PBE0@PBE run on AgAuI2 [R3m] finished: calculated minimum direct band gap = 1.842 eV
HSE06@PBE run on (010) GeO4Zr surface [Cmmm], thickness t = 6.7 Å finished: calculated minimum direct band gap = 3.661 eV
HSE06@PBE run on In2Al3P4As [Imm2], (100) surface, 6.0 Å film finished: calculated minimum direct band gap = 1.419 eV
HSE06@PBE run on (010) Ge2N4Si surface [P21/m], thickness t = 6.0 Å finished: calculated minimum direct band gap = 2.671 eV
DFT-r2SCAN run on scheelite-type YAsO4 [I41/a], (001) surface, 8.4 Å film finished: calculated minimum direct band gap = 4.573 eV
PBE0@PBE run on GaAl2P3 [Imm2], (010) surface, 17.5 Å film finished: calculated minimum direct band gap = 3.093 eV
DFT-r2SCAN run on (111) vacancy-ordered double perovskite rubidium hexabromostannate surface, thickness t = 12.3 Å finished: calculated minimum direct band gap = 1.927 eV
DFT (LDA) run on (11-20) CaFI surface [P63/mmc], thickness t = 5.5 Å finished: calculated minimum direct band gap = 4.120 eV
PBE+D3 run on BiSbI6 [R3], sheet, 1 layer finished: calculated minimum direct band gap = 2.467 eV
HSE06@PBE run on CdZn2S2Se [Imm2] finished: calculated minimum direct band gap = 2.250 eV
HSE06@PBE run on MgZnO2 [P4/mmm], (110) surface, 6.3 Å film finished: calculated minimum direct band gap = 4.433 eV [experimental value: MgZnO2 (alloy, P63mc): band gap 4.5 eV (film)]
DFT-PBEsol run on (001) AgLuSe2 surface [P212121], thickness t = 13.4 Å finished: calculated minimum direct band gap = 1.031 eV
DFT-PBE run on tetragonal LaOCl [P4/nmm], (100) surface, 12.4 Å film finished: calculated minimum direct band gap = 4.213 eV
PBE+D3(BJ) run on (010) AsGaIn2P2 surface [Imm2], thickness t = 4.2 Å finished: calculated minimum direct band gap = 1.174 eV
DFT-PBEsol run on Sr2InPO6 [Fm-3m], (110) surface, 5.4 Å film finished: calculated minimum direct band gap = 1.983 eV
DFT-PBEsol run on KH [Fm-3m], (001) surface, 11.2 Å film (remark: doubtful: the cell, or its vacuum, may be too small for this result) finished: calculated minimum direct band gap = 3.419 eV
DFT (LDA) run on CdSnO3, (0001) film, about 15 Å thick (on the ordered crystal's own axes) finished: calculated minimum direct band gap = 1.541 eV
DFT-r2SCAN run on hafnium titanate (HfTiO4) [P2/c], (001)-oriented surface, thickness t = 7.7 Å finished: calculated minimum direct band gap = 2.743 eV
rSCAN run on (11-20) AlInSb2 surface [P3m1], thickness t = 8.9 Å finished: calculated minimum direct band gap = 1.627 eV
PBE+D3(BJ) run on Al6As5P [Cm] finished: calculated minimum direct band gap = 1.865 eV
DFT-PBEsol run on Ca2GeSiSr2 [Pmn21] finished: calculated minimum direct band gap = 0.392 eV
HSE06@PBE run on Mo2S4Se2W [Cm], ultrathin sheet, thickness 1 layer finished: calculated minimum direct band gap = 2.294 eV
PW91 run on Ge5Si [Imm2] (remark: doubtful: the gap is so narrow that the bands may be crossed or inverted) finished: calculated minimum direct band gap = 0.092 eV
DFT-HSE06 run on (010) Cd3MgO4 surface [Amm2], thickness t = 12.9 Å finished: calculated minimum direct band gap = 1.685 eV
HSE06@PBE run on cadmium fluoride (CdF2), (111)-cut slab, around 10 Å in thickness finished: calculated minimum direct band gap = 5.399 eV
WC run on A-type Lu2O3 [P-3m1], (0001) surface, 17.2 Å film finished: calculated minimum direct band gap = 3.704 eV [experimental value: bulk Lu2O3 (cubic, Ia-3): band gap 5.8 eV]
DFT (LDA) run on PbF4 [I4/mmm], sheet, 3 layers finished: calculated minimum direct band gap = 2.213 eV
DFT-PBEsol run on tetragonal SrC2 [I4/mmm], (110) surface, 8.7 Å film finished: calculated minimum direct band gap = 2.132 eV
HSE06@PBE run on orthorhombic ZnSiN2 [Pna21], (010) surface, 6.3 Å film finished: calculated minimum direct band gap = 4.010 eV
PBEsol0 run on CdZnO2 [P3m1], (11-20) surface, 10.1 Å film finished: calculated minimum direct band gap = 2.706 eV
HSE06@PBE run on In2AlP3 [Cc], (010) surface, 3.5 Å film finished: calculated minimum direct band gap = 2.918 eV
HSE06@PBE run on indium(I) chloride (InCl) [Cmcm], (001)-oriented surface, thickness t = 13.4 Å finished: calculated minimum direct band gap = 2.359 eV